Simulation summary

crystal & space group & case & method & remark & result & measured \\
\hline
Cd2Ta2O7 & Fd-3m & - & r2SCAN+D3(BJ)-ATM & - & cell volume per atom 12.7 Å3/atom & volume 12.71 Å³/atom (diffraction) \\
FeCoNi2 & P4/mmm & - & r2SCAN & - & cell parameter a 3.482 Å; unit cell dimension c 3.582 Å; D_calc 8.878 g/cm³; avg. NN distance r_NN 2.462 Å; shortest Fe nearest-neighbour distance 2.462 Å; largest Fe–ligand distance in the first coordination shell 2.498 Å & - \\
MgCuP & F-43m & - & PBEsol & doubtful & electron effective mass m* 0.10 m0 & - \\
Mg2SeTe & P4/mmm & - & HSE06 & - & cell parameter a 4.043 Å; unit cell dimension c 5.695 Å; D_calc 4.551 g/cm³; avg. NN distance r_NN 2.848 Å; shortest Te nearest-neighbour distance 2.848 Å; largest Te–ligand distance in the first coordination shell 2.859 Å & - \\
Li2BaI4 & C2/m & - & HSE06 & without LO-TO splitting & highest-frequency Γ mode without LO–TO splitting 299 cm⁻¹ & - \\
Cu2Ni2AsP & P4mm & - & MS-PBEl & - & near-Fermi-level density of states (DOS, window half-width ≈ 0.2 eV) 0.633 states/eV per atom & - \\
Cs2Au2Se3S & Amm2 & - & HSE06 & - & electron effective mass m* 0.54 m0 & - \\
Sn4Ge2Si3C3 & Cm & - & r2SCAN & - & cell volume per atom 19.6 Å3/atom & - \\
Pt3Cd & P4/mmm & constrained to the Pt3Au lattice & PBEsol & - & phonon resistivity ρ_ph perpendicular to c at T = 300 K 9.956 uOhm cm; c-axis electron-phonon resistivity at 300 K 26.42 uOhm cm; electron-phonon coupling constant λ 0.389; electron mean free path (EMFP) at 300 K 7.915 nm & - \\
SrCuAg & P-6m2 & - & HSE06 & - & computed E_g 0.00 eV & - \\
Cu2AgAu & P2/m & - & PBEsol & - & polycrystalline transverse sound velocity 1.830 km/s; Debye temperature Θ_D from the average sound velocity 253.0 K & - \\
NaLaTe2 & P-3m1 & - & GW (G0W0 from r2SCAN) & - & computed E_g 2.31 eV & - \\